{"compound": "Hg2PF", "space_group": "R3m", "system": "at 4.5 GPa", "method": "MACE-MPA-0 (machine-learned potential)", "volume [Å³ per atom]": 18}
{"compound": "GaAlSb2", "space_group": "Cm", "method": "DFT-PBE", "volume [Å³ per atom]": 24}
{"compound": "RuNi2", "space_group": "Amm2", "method": "PET-OMat-S (machine-learned potential)", "volume [Å³ per atom]": 12}
{"compound": "InGaAl2O6", "space_group": "R3", "system": "-2% uniaxial strain along [0001]", "method": "DFT-PBEsol", "volume [Å³ per atom]": 10}
{"compound": "Hf2GeSiO8", "space_group": "I-4", "system": "-2% biaxial strain in the (100) plane", "method": "DFT-PBE", "volume [Å³ per atom]": 10}
{"compound": "Fe7Ni", "space_group": "P-6m2", "system": "-2% uniaxial strain along [0001]", "method": "EAM (force field)", "volume [Å³ per atom]": 12}
{"compound": "Ag6TeSe5", "space_group": "P3m1", "system": "+1.5% uniaxial strain along [0001]", "method": "PET-OMat-S (machine-learned potential)", "volume [Å³ per atom]": 27}
{"compound": "HfMoN2", "space_group": "P-6m2", "system": "+1.5% biaxial strain in the (11-20) plane", "method": "CHGNet 0.3.0 (machine-learned potential)", "volume [Å³ per atom]": 11}
{"compound": "γ-TiFeH2", "space_group": "Cmmm", "method": "DFT-PBEsol", "remark": "doubtful", "volume [Å³ per atom]": 7, "experiment": "TiFeH2 (P2/m): volume 7.78 Å³/atom (diffraction)"}
{"compound": "NbW2Al", "space_group": "Fm-3m", "method": "DFT-PBE", "volume [Å³ per atom]": 16}
{"compound": "GeHfO4", "space_group": "Cmmm", "method": "WC", "volume [Å³ per atom]": 11, "experiment": "GeHfO4 (I41/a): volume 10.34 Å³/atom (diffraction)"}
{"compound": "Si4C3Ge", "space_group": "R3m", "method": "r²SCAN+rVV10", "volume [Å³ per atom]": 13}